Compound & Space group & Theory & Result & measured \\
\hline
Gd3Ga5O12 & Ia-3d & rVV10 & lattice constant a 12.553 Å & a = 12.376 Å (garnet, high-purity stoichiometric) \\
ScAg2 & I4/mmm & vdW-DF2 & lattice constant a 3.677 Å; lattice constant c 9.165 Å & a = 3.519, c = 8.992 Å (MoSi2 type) \\
B2 GdRh & - & AM05 & lattice constant a 3.405 Å & a = 3.44 Å (CsCl type) \\
Cu2Rb2S4Ti & P42/mcm & DFT (r2SCAN) & lattice constant a 5.591 Å; lattice constant c 13.294 Å & a = 5.605, c = 13.154 Å (153 K, diffraction) \\
CaGeO3 perovskite & Pnma & r2SCAN+D4 & lattice constant a 5.275 Å; lattice constant b 7.432 Å; lattice constant c 5.249 Å & a = 5.27, b = 7.447, c = 5.261 Å (single crystal, 295 K, single-crystal X-ray diffraction, on the paper's own axes) \\
tetragonal BaMoO4 & - & DFT-PBEsol & lattice constant a 5.574 Å; lattice constant c 12.637 Å & a = 5.58, c = 12.821 Å (scheelite) \\
antifluorite Mg2Si & - & AM05 & lattice constant a 6.329 Å & a = 6.39 Å (β, cubic, precipitate phase in Al-Mg-Si alloys) \\
Cl4Cs2Cu & Pnma & DFT (LDA) & lattice constant a 9.414 Å; lattice constant b 7.258 Å; lattice constant c 11.852 Å & a = 9.65, b = 7.48, c = 12.26 Å (orthorhombic, single crystal, 0.3 K, Pnma setting, diffraction, on the paper's own axes) \\
sinoite (N2OSi2) & - & r2SCAN+D4 & lattice constant a 8.863 Å; lattice constant b 5.480 Å; lattice constant c 4.843 Å & a = 8.871, b = 5.491, c = 4.85 Å (diffraction, on the paper's own axes) \\
B4Nd & P4/mbm & revPBE+D3 & lattice constant a 7.164 Å; lattice constant c 4.080 Å & a = 7.217, c = 4.102 Å (tetragonal) \\
AlCaN3Si & Cc & hybrid DFT (HSE06) & lattice constant a 9.842 Å; lattice constant b 5.644 Å; lattice constant c 5.029 Å & - \\
3R-Cl2Zr & R3m & r2SCANh & lattice constant a 3.397 Å; lattice constant c 20.237 Å & a = 3.382, c = 19.378 Å (3-layer polytype, single crystal, single-crystal X-ray diffraction) \\